Crystal & Space group & Case & lab value & Method & Remark & Result \\
\hline
bcc Ta & - & - & volume 18.06 Å³/atom (diffraction) & revPBE & - & cell volume per atom 19 Å³ per atom \\
tetragonal ordered Hf$_{0.5}$Zr$_{0.5}$SiO$_{4}$ & No. 119 & - & - & DFT-LDA & - & theoretical min. direct gap 4.793 eV \\
thortveitite-type Mg$_{2}$As$_{2}$O$_{7}$ & - & -0.8% uniaxial strain along [100] & - & r²SCAN & - & theoretical min. direct gap 3.926 eV \\
trigonal NbSiC$_{2}$ & No. 156 & - & - & MACE-MPA-0 (machine-learned potential) & - & ΔH$_{f}$ -0.1 eV atom⁻¹ \\
monoclinic GeSiN$_{2}$O & No. 8 & -1.5% biaxial strain in the (001) plane, other dimensions held & - & PET-OMat-S (machine-learned potential) & without LO-TO splitting & highest Γ-point phonon frequency 964 1/cm \\
rhombohedral LiGaSe$_{2}$ & No. 160 & - & - & PET-OMAD-S (machine-learned potential) & - & lowest ω$_{opt}$(Γ) (< 0 if imaginary) 52.70 1/cm \\
rhombohedral Ag$_{2}$SiTeO$_{6}$ & No. 146 & +2.4% biaxial strain in the (0001) plane & - & DFT-LDA & - & cell volume per atom 12 Å³ per atom \\
orthorhombic HfTiN & No. 65 & - & - & optB88-vdW & - & cell volume per atom 14 Å³ per atom \\
monoclinic SnSi$_{2}$Ge$_{3}$ & No. 8 & - & - & GGA-PBE & - & bulk elastic modulus 61 GPa \\
β-LiPb & No. 221 & - & - & PET-MAD-S 1.6 (machine-learned potential) & - & polycrystalline longitudinal elastic wave velocity v$_{l}$ 2.482 km s⁻¹; polycrystalline transverse sound velocity 1.133 km s⁻¹; θ$_{D}$^el 135.2 K \\
orthorhombic CaMgAsBr & No. 25 & on the lattice of CaMgAsI & - & HSE & - & theoretical band gap 1.6 eV \\
tetragonal BaSrOSe & No. 123 & on the lattice of BaSrOS & - & GGA-PBE & - & theoretical min. direct gap 1.639 eV \\
monoclinic Nb$_{4}$VC$_{2}$N$_{3}$ & No. 8 & -2% biaxial strain in the (001) plane & - & GGA-PBEsol & - & lattice constant a 10.04 Å; cell parameter along the b axis 3.024 Å; c 7.607 Å; density 8.039 g cm⁻³; average distance from each atom to its closest neighbor 2.107 Å; shortest V–X distance (X in the first shell) 2.026 Å \\
monoclinic YGa$_{2}$BN$_{4}$ & No. 6 & - & - & r²SCAN0 & - & theoretical band gap 3.1 eV \\
trigonal ScGe$_{2}$SbS$_{5}$ & No. 156 & - & - & DFT-LDA & doubtful & electron effective mass m* 0.78 m0 \\
ordered TiSe$_{0.25}$S$_{1.75}$ & - & sheet, -1.5% uniaxial strain along a shortest lattice vector & - & GFN1-xTB (tight binding) & doubtful: the cells may differ in a second way, such as a distortion that only some of them made, so their differences needn't come from the stated change & energy difference ΔE with respect to the unstrained lattice 0.995 meV per atom; in-plane uniaxial stress (+ tensile, − compressive) -0.719 N/m \\
monoclinic ordered MoSe$_{0.25}$Te$_{1.75}$ & No. 6 & +0.5% uniaxial strain along [100] & - & PBE+D3(BJ) & - & longest Se–X distance (X = first-shell neighbor) 2.522 Å; average transverse strain -0.190 % \\
tetragonal RbZrFeAs$_{2}$ & No. 119 & spins ferromagnetic & - & r²SCAN & - & average DOS within approximately ±0.4 eV of the Fermi level 0.353 states/eV per atom; spin polarization near E$_{F}$ -96.09 %; largest atomic spin magnetic moment 3.069 μ_B \\
trigonal Ga$_{5}$AlAs$_{6}$ & No. 156 & - & - & GGA-PBEsol & - & ΔH$_{f}$ -0.3 eV atom⁻¹ \\
rocksalt BaS & No. 225 & +1.5% biaxial strain in the (001) plane & unstrained BaS (NaCl type, Fm-3m): smallest direct gap 3.94 eV (single crystal, 2 K, direct gap at X point) & HSE06@PBE & - & theoretical min. direct gap 3.197 eV \\
orthorhombic Cu$_{3}$CTe & No. 38 & - & - & GGA-PBE & - & ΔH$_{f}$ 0.6 eV atom⁻¹ \\
tetragonal HfSnS$_{4}$ & No. 115 & - & - & MACE-MPA-0 (machine-learned potential) & - & cell volume per atom 22 Å³ per atom \\
orthorhombic ordered Cs$_{0.75}$Rb$_{0.25}$Cl & No. 65 & +1% uniaxial strain along [010] & - & GGA-PBE & - & longest Cl–X distance (X = first-shell neighbor) 4.275 Å; average transverse strain -0.141 % \\
orthorhombic Ru$_{2}$AsS & No. 25 & - & - & r²SCAN & - & cell volume per atom 15 Å³ per atom \\
orthorhombic WMo$_{6}$ & No. 69 & - & - & EAM (force field) & - & cell volume per atom 16 Å³ per atom \\
cubic ordered Ge$_{0.5}$Si$_{0.5}$O$_{2}$ & No. 216 & - & - & MACE-MPA-0+D3(BJ) (machine-learned potential) & - & bulk elastic modulus 130 GPa \\
rhombohedral ordered Ga$_{0.5}$Al$_{0.5}$Sb & No. 160 & +1% biaxial strain in the (0001) plane & - & GGA-PBE & - & lattice strain Δd/d$_{0}$ of the (0001) planes -0.476 % \\
rhombohedral ordered Hf$_{0.4}$Zr$_{0.6}$C & No. 166 & - & - & MACE-MPA-0 (machine-learned potential) & - & bulk elastic modulus 277 GPa \\
tetragonal ordered Ba$_{0.5}$Sr$_{0.5}$TiO$_{3}$ & No. 99 & - & Ba0.5Sr0.5TiO3 (alloy, Pm-3m): smallest direct gap 3.96 eV (film, optical transmittance) & r²SCAN0 & - & theoretical min. direct gap 4.711 eV \\
Nb & Im-3m & - & - & DFT-LDA & - & average DOS within approximately ±0.2 eV of the Fermi level 1.551 states/eV per atom; average Fermi velocity 5.519 10⁵ m/s \\
anatase (TiO$_{2}$) & - & -0.8% biaxial strain in the (100) plane & unstrained TiO2 (I41/amd): volume 11.36 Å³/atom (diffraction) & GGA-PBE & - & cell volume per atom 12 Å³ per atom \\
Sn4S5Se2Te & Cm & +1.5% biaxial strain in the (001) plane & - & r²SCAN & - & cell volume per atom 27 Å³ per atom \\